First-principles data

1. ordered Ta0.5Nb0.5TiAl2 [#139]: BEEF-vdW DOS near EF (about ±0.4 eV) 0.693 states/eV per atom
2. (0 1 0)-oriented Y5S6 surface [#12], 17.3 Å thick layer: MACE-MPA-0 (machine-learned potential) surface energy per unit area 1.2 J m-2
3. tetragonal antiperovskite Li2HOCl, 2D form, 2-layer stack: TASK (remark: doubtful) computed lowest direct bandgap 1.244 eV
4. TiNb15 [Pm-3m], neutral Nb vacancy (site 1 of 4), 32-atom cell, Ti-rich: OFR2 (remark: doubtful: it includes the strain energy of another functional's geometry) ΔEf 2.7 eV
5. (1 0 0)-oriented ScLuO3 surface [#62], 11.3 Å thick layer: HSE12 computed lowest direct bandgap 5.062 eV
6. ZrAg5 [P4/mmm], (110) surface, 6.2 Å film: r2SCAN ⟨dNN⟩ 2.865 Å, separation of the film's two opposite outermost atomic planes 4.120 Å, shortest interatomic distance d_min 2.833 Å
7. Ni3Ge, (100) film, about 9 Å thick, with Cu for the outermost Ni: HSE06 vacuum work function 4.6 eV
8. ZrTi3V2C6 [C2/m], (100) surface, 13.7 Å film: BLYP vacuum work function 3.7 eV
9. HfZrO4 [I41md], Ti substituting for Hf, 1 in 4: vdW-DF3-opt1 computed max. energy gap near EF 3.674 eV, computed electronic gap between occupied and empty levels 3.674 eV
10. AuMgP [#156], neutral P vacancy (7-fold site), supercell size: 24 atoms, reference: pure elements: PBEsol ΔEf 1.7 eV
11. TaSi2 [P3212], V substituting for Si, 1 in 18: PBEsol substitution energy 1.6 eV
12. Ni3IrGe2 [#26]: HISS DOS near EF (about ±0.4 eV) 0.215 states/eV per atom
13. GaHg2CuS4 [#82], Ag on the Hg site (site 2 of 2), dopant: Ag, 10%: BEEF-vdW computed electronic gap between occupied and empty levels 0.000 eV
14. (1 0 0)-oriented Zn2Ca2Sr surface [#65], 8.8 Å thick layer: r2SCAN+SOC (remark: doubtful) DOS near EF (about ±0.2 eV) 0.868 states/eV per atom
15. ordered RbNa0.5Li0.5Te [#115]: r2SCAN volume per atom 35 A^3/atom
16. chalcopyrite GaCuSe2: PET-MAD-S 1.6 (machine-learned potential) volume per atom 22 A^3/atom; vs measured: volume 21.76 Å³/atom (293 K, diffraction)
17. La2ZnPtO6 [P21/c], (010) surface, 11.4 Å film: HSE06 ionization energy 6.2 eV
18. SrRaBr4 [#166]: rSCAN computed max. energy gap near EF 4.673 eV, computed electronic gap between occupied and empty levels 4.673 eV
19. In4NP3 [#38], Ru on the In site (next to 4 P), site fraction 1/16: HSE06 (remark: doubtful: it includes the strain energy of another functional's geometry) substitution energy 0.4 eV
20. Pt12CrTi3 [#123], neutral Pt vacancy (site 3 of 5), 32-atom supercell: PBEsol DOS near EF (about ±0.4 eV) 0.630 states/eV per atom, electron spin polarization in an energy window around EF 36.64 %, net magnetic moment of the simulation cell (spin only) 6.593 μ_B, largest single-site spin moment (m_max) 3.151 μ_B
21. Ag3PS4 [Pmn21], Ge substituting for S (site 2 of 3), 1 in 16: HSE06 computed max. energy gap near EF 1.456 eV, computed electronic gap between occupied and empty levels 1.456 eV; vs measured: undoped Ag3PS4 (Pmn21): band gap 2.43 eV (powder, diffuse reflectance)
22. Al4BaO7 [#176]: LDA (remark: doubtful) directionally averaged hole effective mass (harmonic mean) 3.526 m_0
23. SnBaS3 [#12]: r2SCAN directionally averaged hole effective mass (harmonic mean) 1.134 m_0, median optical transition energy 6.241 eV
24. MoTa2Se4Te2 [#156], Sb on the Te site (site 2 of 2), site fraction 1/8: MS-PBEl (remark: doubtful: it includes the strain energy of another functional's geometry) substitution energy 1.2 eV
25. Zn3Cu2PtHf3 [#157], neutral Pt-on-Zn antisite, 27-atom supercell: r2SCAN mean radial displacement of the defect's first coordination shell (positive outward) 0.139 Å, greatest distance moved by any host atom 0.172 Å
26. MgLaPd [P-62m]: PBEsol computed band gap Eg 0.0 eV
27. PdPt3Ca2Si4 [#21], neutral Si interstitial, 30-atom supercell: HSE12s DOS near EF (about ±0.4 eV) 0.300 states/eV per atom
28. (1 1 0)-oriented RhLaBa2O6 surface [#225], 6.0 Å thick layer: r2SCAN ⟨dNN⟩ 2.134 Å, separation of the film's two opposite outermost atomic planes 4.799 Å, shortest interatomic distance d_min 1.829 Å
29. Co5MoTi6 [#71]: PBEsol unit cell dimension a 4.190 Å, lattice parameter b 5.961 Å, unit cell dimension c 12.56 Å, D_calc 7.175 g/cm^3, ⟨dNN⟩ 2.537 Å, shortest interatomic distance d_min 2.519 Å
30. ordered Mg0.875Zn0.125Se0.125Te0.875 [#25]: r2SCAN S-wave velocity of the polycrystalline material 1.966 km s⁻¹, ΘD (elastic) 206.6 K
31. hexagonal Ga2S3, Al on the Ga site (site 2 of 2), site fraction 1/12: HSE06 unit cell dimension a 6.520 Å, unit cell dimension c 18.15 Å, mean distance between the dopant and its 4 nearest neighbours 2.268 Å, change in cell volume per atom -0.103 %
32. SnCo2Ti [#123]: PBEsol unit cell dimension a 3.073 Å, unit cell dimension c 5.815 Å, D_calc 8.600 g/cm^3, ⟨dNN⟩ 2.583 Å, shortest interatomic distance d_min 2.550 Å; vs measured: SnCo2Ti (AlCu2Mn type, Fm-3m): density 8.49 g/cm³ (X-ray density)